CoF2 (space group P42/mnm) by PBE+D3 (remark: D3 may have made this false) => isotropic modulus of rigidity 32.2 GPa, isotropic Young's modulus 87.8 GPa, Poisson's ratio (polycrystalline average) 0.363, C11 119 GPa, C12 101 GPa, C13 86.6 GPa [observed: shear modulus = 39.2 GPa (single crystal, Voigt-Reuss-Hill average of measured single-crystal constants), Poisson's ratio = 0.347 (rutile, 298 K, Hill average from single-crystal elastic constants, ultrasonic pulse)]
orthorhombic strontium bismuth niobate by PBE0 => cell parameter a 25.065 angstrom, b lattice parameter 5.564 angstrom, c lattice constant 5.603 angstrom [observed: a = 25, b = 5.506, c = 5.506 Å (diffraction, on the paper's own axes)]